CuZrTiO5 (P212121): calculated and measured properties

### Volume
| source | value | notes |
|---|---|---|
| expt. | 11.01 Å³/atom | 295 K, diffraction |
| r2SCAN+U | 11.1 Å³/atom | calculated |
| r2SCAN+U+rVV10 | 10.99 Å³/atom | calculated |
| r²SCAN | 11.08 Å³/atom | calculated |